DFT results

According to HSE, Mn$_2$PI [Cm, monoclinic] (-2% uniaxial strain along [100]) has a theoretical minimum direct band gap of 2.397 eV and a highest spin magnetic moment among all atomic sites of 4.263 Bohr magnetons.

At the PW91 level, intermetallic Cu$_6$Ir$_3$Pt [P-6m2, hexagonal] shows a near-Fermi-level density of states (DOS, window half-width ≈ 0.2 eV) of 0.936 states/eV per atom.

At the GGA-PBE level, Sc$_2$InN$_3$ (scandium indium nitride) [I4/mmm, tetragonal] (-2.25% uniaxial strain along [001]) shows a mean atomic volume of 12.0 A^3/atom.

In the lab, WN (P-6m2) shows a formation enthalpy of -24.5 kJ/mol (δ, WC-type, 298 K). At the MACE-MPA-0 (machine-learned potential) level, δ-WN [P-6m2, hexagonal] shows a formation enthalpy of -0.26 eV/atom.

According to GGA-PBEsol, intermetallic Fe$_6$Co$_5$Ni [Cmmm, orthorhombic] (+1% biaxial strain in the (001) plane) has a total magnetic moment per atom of 2.14 μB per atom.

At the r²SCAN level, InGa2AlO6 [Cm] (+3% uniaxial strain along [010]) (remark: doubtful: it includes the strain energy of another functional's geometry) shows a ΔE vs. the undeformed cell of 8.675 meV per atom.

According to GGA-PBEsol, Rb$_2$MnTe$_2$ (rubidium manganese telluride) [Ibam, orthorhombic] (at 2 GPa) has a total magnetic moment per atom of 1.00 μB per atom.

According to PET-MAD-S 1.6+D3(BJ) (machine-learned potential), Ga2Al2SbAs3 [Amm2] has a VRH shear modulus G of 36.61 GPa and an E$_{Hill}$ of 92.44 GPa.

At the LDA level, intermetallic MnNiGa$_2$ [Fm-3m, cubic] (remark: doubtful) shows a near-Fermi-level density of states (DOS, window half-width ≈ 0.2 eV) of 0.607 states/eV per atom.

At the PBE+D3(BJ) level, TaWS2Se2 [P3m1] shows a mean atomic volume of 19.3 A^3/atom.

At the GGA-PBE level, EuNi$_2$As$_2$ (europium nickel arsenide) [I4/mmm, tetragonal] (+1.6% biaxial strain in the (001) plane) shows a highest spin magnetic moment among all atomic sites of 6.479 Bohr magnetons, a ΔE vs. the undeformed cell of 3.538 meV per atom and an average in-plane normal stress (+ tensile, − compressive) of 2.185 GPa.

According to SCAN, Sn2Ge5Si [R3m] (-3% biaxial strain in the (0001) plane) has a near-Fermi-level density of states (DOS, window half-width ≈ 0.2 eV) of 0.212 states/eV per atom.

According to GW (G0W0@PBE), ordered In₀.₂₅Ga₀.₂₅Al₀.₅P [R3m, no. 160] has a theoretical band-gap energy of 1.88 eV.

At the GGA-PBE level, Cs$_2$Sn$_2$Cl$_3$Br$_3$ [P-4m2, tetragonal] shows a mean atomic volume of 38.6 A^3/atom.

According to PET-MAD-S 1.6 (machine-learned potential), Li2CuBi [Fm-3m] has an elastic stiffness coefficient c$_{11}$ of 34.34 GPa, an elastic stiffness coefficient c$_{12}$ of 47.63 GPa and an elastic stiffness coefficient c$_{44}$ of 41.67 GPa.

At the r²SCAN level, intermetallic Mn$_2$Fe$_3$Pd$_7$ [Fmmm, orthorhombic] (remark: not the ground state) shows a total magnetic moment per atom of 1.72 μB per atom.

At the GGA-PBEsol level, BaSnF4 [R-3m] shows a formation enthalpy of -3.01 eV/atom.

At the MACE-MPA-0 (machine-learned potential) level, intermetallic Co$_3$Rh [R-3m, rhombohedral] (remark: without LO-TO splitting) shows a highest Γ-point phonon frequency of 236 cm-1.

In experiments on BP (zinc blende, F-43m), the bulk modulus is 173 GPa (elastic measurements). At the MACE-MPA-0+D3(BJ) (machine-learned potential) level, wurtzite BP [P6$_3$mc, hexagonal] shows a bulk modulus of 149 GPa.

At the MACE-MPA-0 (machine-learned potential) level, CdMg$_6$Se$_2$Te$_5$ [R3m, rhombohedral] shows a VRH shear modulus G of 13.43 GPa, an E$_{Hill}$ of 36.14 GPa, an elastic stiffness coefficient c$_{11}$ of 60.63 GPa, an elastic stiffness coefficient c$_{12}$ of 29.91 GPa, an elastic stiffness coefficient c$_{13}$ of 25.53 GPa and an elastic stiffness coefficient c$_{33}$ of 67.01 GPa.

At the PET-MAD-S 1.6 (machine-learned potential) level, ordered W$_{0.25}$Mo$_{0.75}$N [C2/m, monoclinic] (-2.4% biaxial strain in the (100) plane) shows a mean atomic volume of 9.7 A^3/atom.

At the Stillinger-Weber (force field) level, Cd4ZnTe5 [Cm] shows a VRH shear modulus G of 20.06 GPa and an E$_{Hill}$ of 52.34 GPa.

According to revPBE, Fe [Fm-3m, cubic] (remark: doubtful) has a near-Fermi-level density of states (DOS, window half-width ≈ 0.2 eV) of 1.610 states/eV per atom and an average Fermi velocity of 3.757 10⁵ m/s.

According to GGA-PBEsol, Ag3Bi [Pmm2] has a near-Fermi-level density of states (DOS, window half-width ≈ 0.2 eV) of 0.280 states/eV per atom and an average Fermi velocity of 10.03 10⁵ m/s.

Experiment gives unstrained HfO2 (P21/c) a highest zone-centre phonon of 773 cm⁻¹ (Raman scattering). At the GGA-PBE level, rutile HfO$_2$ (+1% biaxial strain in the (001) plane) (remark: without LO-TO splitting) shows a highest Γ-point phonon frequency of 759 cm-1.

According to r²SCAN+rVV10, HfPtS$_2$Se$_2$ [P2/m, monoclinic] has a mean atomic volume of 22.4 A^3/atom.

At the GGA-PBE level, NiFe [R-3m] shows a formation enthalpy of 0.01 eV/atom.

At the PET-OMat-S (machine-learned potential) level, Ni$_6$CSi$_2$ [P-62m, hexagonal] shows a mean atomic volume of 10.2 A^3/atom.

At the Vashishta (force field) level, SiO$_2$ [Ama2, orthorhombic] (-2% biaxial strain in the (100) plane) shows a ΔE vs. the undeformed cell of 2.340 meV per atom and an average in-plane normal stress (+ tensile, − compressive) of -1.304 GPa.

At the GGA-PBEsol level, Mg$_6$TeS$_2$Se$_3$ [C2, monoclinic] shows an average of the 4 shortest interatomic distances from the Mg site of 2.567 Å.

As measured, unstrained TiO2 (anatase, I41/amd) has a hole mass of 0.8 m_e. At the GFN1-xTB (tight binding) level, rutile TiO$_2$ (-1% biaxial strain in the (001) plane) shows a direction-averaged hole mass m$_h$ (harmonic mean) of 0.819 m_e, a ΔE vs. the undeformed cell of 1.458 meV per atom and an average in-plane normal stress (+ tensile, − compressive) of -2.558 GPa.

According to HSE06@PBE, ordered Sn$_{0.5}$Ge$_{0.5}$N [Ima2, orthorhombic] (+3.6% shear strain between [001] and [100]) has a theoretical minimum direct band gap of 2.034 eV.